Computed values

PET-MAD-S 1.6 (machine-learned potential) run on Cs₃RbK₂P₂ (No. 156) finished: formation energy = -0.32 eV per atom
PET-OMAD-S (machine-learned potential) run on LiZn4As3 (R-3m) finished: formation energy = -0.23 eV per atom
MACE-MPA-0 (machine-learned potential) run on Y₃As₂Bi (No. 164), P3m1 configuration, 33% heteroatomic pairs finished: formation energy = -1.32 eV per atom
HSE06+D3(BJ) run on Sn₆H₁₆O₄P₂ (No. 2) (remark: doubtful: it includes the strain energy of another functional's geometry) finished: formation energy = -0.18 eV per atom
rev-vdW-DF2 run on HfZr4Se5Te5 (P3m1) finished: formation energy = -1.11 eV per atom
TM run on As₂STe₂ (No. 166) (remark: doubtful: it includes the strain energy of another functional's geometry) finished: formation energy = -0.07 eV per atom
DFT-r2SCAN run on Co₂Pt₄AuPd (No. 99) finished: formation energy = -0.08 eV per atom
DFT-PBEsol run on Rb₂TlRuF₆ (No. 225) finished: formation energy = -2.09 eV per atom
r2SCAN+rVV10 run on Ir₂Mo₂Si₃Ge (No. 99) finished: formation energy = -0.16 eV per atom
RPA@r2SCAN run on MgInF₅ (No. 15) finished: formation energy = -3.15 eV per atom
HSE06+D3(BJ) run on α-tetrathiafulvalene (C₆H₄S₄) finished: formation energy = 0.14 eV per atom [experiment: formation enthalpy 290.8 kJ/mol (from the enthalpy of combustion)]
DFT-PBEsol run on CsNa₂As (No. 166) finished: formation energy = -0.34 eV per atom
r2SCAN+rVV10 run on Mo₄Te₇Se (No. 8) finished: formation energy = -0.35 eV per atom
DFT-r2SCAN run on BaNiSnGe2 (I4mm) (remark: doubtful: it includes the strain energy of another functional's geometry) finished: formation energy = -0.43 eV per atom
DFT-r2SCAN run on FeCdSi₅ (No. 40) finished: formation energy = 0.32 eV per atom
DFT-HSE06 run on Cu₂HgGeS₃Se (No. 8) finished: formation energy = -0.38 eV per atom